Calculated properties

Formula	Space group	Case	measured	Functional	Remark	Result
(11-20)-oriented trigonal Cl6InNiRb surface	No. 149	9.5 Å slab	-	SOGGA	-	largest single-site spin moment (m$_{max}$) 1.458 μB
K2CoV2O7	P-421m	-	-	DFT-LDA	-	largest single-site spin moment (m$_{max}$) 2.557 μB
Mn$_{3}$SnC	Pm$\bar{3}$m, #221	-	ordered moment 2.4 μB (cubic antiperovskite, powder, for Mn, neutron diffraction)	HSE03	-	largest single-site spin moment (m$_{max}$) 2.978 μB
GdTlS$_{2}$	R$\bar{3}$m, #166	-	-	DFT (PBEsol)	-	largest single-site spin moment (m$_{max}$) 6.922 μB
In$_{3}$Ga$_{5}$Se$_{8}$	P3m1, #156	tin substitutional on gallium (site 4 of 5), 1 in 15	-	DD-PBE0	-	largest single-site spin moment (m$_{max}$) 0.145 μB
CsGdTe4	P4/nbm	(100) surface, 10.2 Å film	-	DFT (PBEsol)	-	largest single-site spin moment (m$_{max}$) 6.988 μB
β-Li$_{3}$TaO$_{4}$	-	rhenium substitutional on tantalum, 1 in 4	-	DFT (PBEsol)	doubtful: differences from other cells or methods may come from unequal k-meshes, smearings or other settings	largest single-site spin moment (m$_{max}$) 0.936 μB
KBaVF6	P3m1	-	-	PBEsol+SOC	-	largest single-site spin moment (m$_{max}$) 1.817 μB; maximum absolute m$_{orb}$ over all atomic sites 0.032 μB
OsHBr$_{2}$Cl$_{4}$	C2/m, #12	-	-	mBEEF	-	largest single-site spin moment (m$_{max}$) 1.959 μB
TiCr$_{2}$Te$_{5}$S	Cm, #8	-	-	HSE06 hybrid DFT	-	largest single-site spin moment (m$_{max}$) 3.296 μB
UNI	P4/nmm	sheet, 2 layers	-	r²SCAN+D3(BJ)	-	largest single-site spin moment (m$_{max}$) 1.619 μB
VOF(100)	Pnma, #62	10.5 Å film	-	DFT (PBEsol)	-	largest single-site spin moment (m$_{max}$) 1.711 μB
AgNiO$_{2}$(100)	C2/m, #12	10.4 Å film	-	HSE06 hybrid DFT	-	largest single-site spin moment (m$_{max}$) 0.895 μB
Zr2TiGeO8	I-4	neutral Zr interstitial, 24-atom cell	-	DFT (PBEsol)	doubtful: two programs disagree under PBEsol	largest single-site spin moment (m$_{max}$) 0.598 μB
trirutile Ta$_{2}$VO$_{6}$	-	-	-	PBEsol+SOC	not the ground state	largest single-site spin moment (m$_{max}$) 2.303 μB; maximum absolute m$_{orb}$ over all atomic sites 0.055 μB
Ho$_{3}$CuSiS$_{7}$	P6$_{3}$, #173	-	-	DFT (PBEsol)	-	largest single-site spin moment (m$_{max}$) 3.722 μB
CrPS4	C2/m	sheet, 2 layers	-	HSE06 hybrid DFT	-	largest single-site spin moment (m$_{max}$) 2.844 μB
YbMnSb$_{2}$	P4/nmm, #129	-	YbMnSb2 (orthorhombic Pnma): ordered moment 3.17 μB (single crystal, for Mn, single-crystal neutron diffraction)	PBEsol+SOC	4f levels left out; 4f moments left out	largest single-site spin moment (m$_{max}$) 3.108 μB; maximum absolute m$_{orb}$ over all atomic sites 0.066 μB
OsO$_{2}$Cl$_{2}$	I4/mmm, #139	two-dimensional (2D) nanosheet, 3 layers	-	HISS	doubtful	largest single-site spin moment (m$_{max}$) 0.534 μB
LaNi$_{2}$O$_{4}$	C2/c, #15	-	-	r²SCAN+rVV10	-	largest single-site spin moment (m$_{max}$) 0.489 μB
Cs$_{2}$NpBr$_{6}$	Fm$\bar{3}$m, #225	-	-	PBEsol+U+D3(BJ)	-	largest single-site spin moment (m$_{max}$) 3.230 μB
D019 Co$_{3}$Pt(0001)	-	6.1 Å film	-	r2SCAN meta-GGA	-	largest single-site spin moment (m$_{max}$) 2.080 μB
Cr$_{2}$GaC MAX phase	P6$_{3}$/mmc, #194	mercury substitutional on gallium, 1 in 8	-	r2SCAN meta-GGA	-	largest single-site spin moment (m$_{max}$) 1.956 μB
NdSeF(100)	P4/nmm, #129	4.0 Å film	-	DFT (PBEsol)	-	largest single-site spin moment (m$_{max}$) 2.982 μB
Rb$_{2}$LiCrI$_{6}$	-	(10$\bar{1}$0)-oriented film, about 14 Å thick (on the ordered crystal's own axes)	-	DFT (PBEsol)	-	largest single-site spin moment (m$_{max}$) 3.030 μB
PtVSe3Te	-	two-dimensional structure	-	SCAN+rVV10	-	largest single-site spin moment (m$_{max}$) 1.372 μB
(0001)-oriented hexagonal ErH3O3 surface	No. 176	7.0 Å slab	-	r2SCAN meta-GGA	not the ground state	largest single-site spin moment (m$_{max}$) 2.970 μB
FeCr$_{2}$O$_{4}$	Cmcm, #63	-	-	r2SCAN meta-GGA	-	largest single-site spin moment (m$_{max}$) 3.505 μB
Ag$_{2}$Cr$_{2}$SiS$_{6}$	C2/m, #12	-	-	HSE06 hybrid DFT	not the ground state	largest single-site spin moment (m$_{max}$) 3.016 μB
MgV$_{2}$O$_{5}$	Cmcm, #63	-	-	r2SCAN meta-GGA	-	largest single-site spin moment (m$_{max}$) 0.778 μB
CuP2O4H4	P21/c	-	-	AK13	-	largest single-site spin moment (m$_{max}$) 0.710 μB
α-PbO	-	chromium substitutional on lead, 1 in 16	-	DFT-LDA	doubtful: differences from other cells or methods may come from unequal k-meshes, smearings or other settings	largest single-site spin moment (m$_{max}$) 3.357 μB